{"compound": "tetragonal Bi₂O₂Se", "space_group": "I4/mmm, no. 139", "system": "ε_[001] = +1.5%, uniaxial", "method": "PBEsol", "volume per atom [Å3/atom]": 18, "expt.": "unstrained Bi2O2Se (I4/mmm): volume 18.49 Å³/atom (diffraction)"}
{"compound": "orthorhombic CsK₂H₂F", "space_group": "Immm, no. 71", "method": "PBEsol", "volume per atom [Å3/atom]": 24}
{"compound": "YNi2Si2", "space_group": "I4/mmm", "system": "+2% biaxial strain in the (110) plane", "method": "r2SCAN+SOC", "volume per atom [Å3/atom]": 15, "expt.": "unstrained YNi2Si2 (I4/mmm): volume 14.97 Å³/atom (diffraction)"}
{"compound": "HfS", "space_group": "P63/mmc", "method": "HSE06", "volume per atom [Å3/atom]": 17}
{"compound": "monoclinic SrMg₅Te₆", "space_group": "C2/m, no. 12", "method": "HSE06", "volume per atom [Å3/atom]": 28}
{"compound": "hexagonal ZrAuMg₄", "space_group": "P6/mmm, no. 191", "method": "PET-OMAD-S (machine-learned potential)", "volume per atom [Å3/atom]": 19}
{"compound": "monoclinic InGaSTe₂", "space_group": "Cc, no. 9", "method": "r2SCAN", "volume per atom [Å3/atom]": 32}
{"compound": "hexagonal Ca₃Mg", "space_group": "P6̄m2, no. 187", "method": "HSE06", "volume per atom [Å3/atom]": 39}
{"compound": "orthorhombic Ca₂ThS₄", "space_group": "Cmmm, no. 65", "method": "PBEsol", "volume per atom [Å3/atom]": 27}
{"compound": "tetragonal HfZrMoZn", "space_group": "P4mm, no. 99", "method": "r2SCAN", "volume per atom [Å3/atom]": 18}
{"compound": "LiMgN", "space_group": "F-43m", "method": "LDA", "volume per atom [Å3/atom]": 10}
{"compound": "NbIrCo2", "space_group": "P4/mmm", "system": "-1.6% biaxial strain in the (110) plane", "method": "N12", "volume per atom [Å3/atom]": 12}
{"compound": "triclinic CdHgZn₂Se₃Te", "space_group": "P1, no. 1", "method": "r2SCAN", "volume per atom [Å3/atom]": 27}
{"compound": "Ag2SiS3", "space_group": "C2/c", "method": "PET-OMat-S (machine-learned potential)", "volume per atom [Å3/atom]": 22}
{"compound": "tetragonal Ru₂Ga₃", "space_group": "I4/mmm, no. 139", "method": "r2SCAN", "volume per atom [Å3/atom]": 14}
{"compound": "In3AlP4", "space_group": "Pm", "method": "CHGNet 0.3.0 (machine-learned potential)", "volume per atom [Å3/atom]": 25}
{"compound": "tetragonal MgAu₂GeS₄", "space_group": "I4̄, no. 82", "method": "MACE-MPA-0 (machine-learned potential)", "volume per atom [Å3/atom]": 23}
{"compound": "cubic Ge₃As₄", "space_group": "I4̄3d, no. 220", "method": "r2SCAN", "volume per atom [Å3/atom]": 23}
{"compound": "TeO3", "space_group": "R-3c", "method": "r2SCAN+D3(BJ)", "volume per atom [Å3/atom]": 11, "expt.": "volume 11.27 Å³/atom (diffraction)"}
{"compound": "wurtzite GaP", "space_group": "P63mc", "system": "+1.6% uniaxial strain along [11-20]", "method": "LDA", "volume per atom [Å3/atom]": 20, "expt.": "unstrained GaP (F-43m): volume 20.24 Å³/atom (diffraction)"}
{"compound": "tetragonal Tl₂ZnGeS₄", "space_group": "I4̄2m, no. 121", "method": "PET-MAD-S 1.6 (machine-learned potential)", "volume per atom [Å3/atom]": 24}
{"compound": "orthorhombic Ag₄Cu", "space_group": "Fmmm, no. 69", "method": "PBEsol", "volume per atom [Å3/atom]": 16}
{"compound": "monoclinic LiO", "space_group": "C2/m, no. 12", "system": "at p = 3 GPa", "method": "PBEsol", "volume per atom [Å3/atom]": 8, "expt.": "LiO (P63/mmc) at ambient pressure: volume 8.37 Å³/atom (diffraction)"}
{"compound": "AgCu7", "space_group": "P4/mmm", "method": "HSE06", "volume per atom [Å3/atom]": 13}